formula  symmetry  case  functional  remark  volume per atom [A^3/atom]  lab value
rhombohedral AgAsS2  No. 166  -  revPBE+D3  -  19  AgAsS2 (R-3): volume 21.44 Å³/atom (diffraction)
Bi2CdO4  I4/mmm  at 4 GPa  PBEsol  -  14  Bi2CdO4 (I41/amd) at ambient pressure: volume 17.49 Å³/atom (293 K, diffraction)
hexagonal barium dichloride  -  ε_[0001] = -3%, uniaxial  CHGNet 0.3.0 (machine-learned potential)  -  30  unstrained BaCl2 (Fm-3m): volume 32.95 Å³/atom (diffraction)
hexagonal tantalum monoarsenide  No. 187  -  PET-MAD-S 1.6 (machine-learned potential)  -  17  -
rhombohedral ordered Sc0.8In0.2N  No. 166  under biaxial strain of +1.5% in the (0001) plane  PET-OMAD-S (machine-learned potential)  -  12  -
orthorhombic TaVO5  No. 62  under biaxial strain of -2.4% in the (001) plane  PBEsol  -  16  unstrained TaVO5 (Pnma): volume 16.19 Å³/atom (diffraction)
rhombohedral LiBiCl6  No. 148  ε_[0001] = +1%, uniaxial  PBE  -  27  -
LaBiGa2O6  P4/mmm  at 12 GPa  PBE  -  11  -
orthorhombic Ni2BiVO6  No. 63  -  PBE+U  -  13  -
fluorite zirconium oxide  -  under 6 GPa  SevenNet-0 (machine-learned potential)  -  11  ZrO2 (Fm-3m) at ambient pressure: volume 10.99 Å³/atom (diffraction)
PtNi7Si8  Cm  -  GFN1-xTB (tight binding)  doubtful: it relaxed to a cell whose proportions differ from the given one's by over 8%  14  -
orthorhombic RuCoPtSi6  No. 44  -  PBE  -  15  -
orthorhombic NbMnBC  No. 62  -  PBE  -  10  -
PbSrTi2O6  P4mm  -  SevenNet-l3i5 (machine-learned potential)  -  13  -
cubic cesium lead tribromide  No. 221  under 1.5 GPa  MACE-MPA-0 (machine-learned potential)  -  41  CsPbBr3 (Pm-3m) at ambient pressure: volume 40.45 Å³/atom (diffraction)
orthorhombic Al3PAs2  No. 44  ε_[010] = +2%, uniaxial  PBEsol  -  22  -
Si2GeSn  P3m1  -2.25% uniaxial strain along [1-100]  WC  -  24  -
rutile niobium(IV) oxide  -  -  SevenNet-0 (machine-learned potential)  -  12  NbO2 (I41/a): volume 11.71 Å³/atom (diffraction)
sphalerite (zinc(II) sulfide)  -  -  PBEsol  -  19  volume 19.78 Å³/atom (diffraction)
rhombohedral NiFeOS  No. 160  -  PBEsol  doubtful  11  -
YLuAl2O6  I-42m  -  PET-OMat-S (machine-learned potential)  -  10  -
tetragonal CoNiSi4  No. 123  ε_[100] = -2.25%, uniaxial  MACE-MPA-0 (machine-learned potential)  -  13  -
CuPt-ordered Ga0.5Al0.5As  No. 160  -  r2SCAN+D4  -  23  -
rhombohedral Ga5Al3P4As4  No. 160  under biaxial strain of +2% in the (10-10) plane  MACE-MPA-0 (machine-learned potential)  -  23  -
orthorhombic ordered Sn0.125Si0.375Ge0.5  No. 38  under biaxial strain of +1.2% in the (001) plane  PET-OMAD-S (machine-learned potential)  -  23  -
Ba2Au3Sb3O8  R32  at 2.5 GPa  PW91  -  16  -
rhombohedral ordered Sc0.5Ga0.5N  No. 166  -  PET-OMat-S (machine-learned potential)  -  11  -
trigonal HfTi2N3  No. 164  -  PBEsol  -  10  -
cubic Ba2CuWO6  No. 225  -  PBEsol  -  13  Ba2CuWO6 (I4/m): volume 13.37 Å³/atom (diffraction)
alpha-stannous oxide  No. 129  under biaxial strain of +0.5% in the (001) plane  PBE+D3(BJ)  -  18  unstrained SnO (P4/nmm): volume 17.46 Å³/atom (diffraction)
tetragonal ordered Sn0.5Ge2.5Pb2  No. 82  -  AM05  -  32  -
InGaAsSb  R3m  +2% biaxial strain in the (10-10) plane  MACE-MPA-0 (machine-learned potential)  -  31  -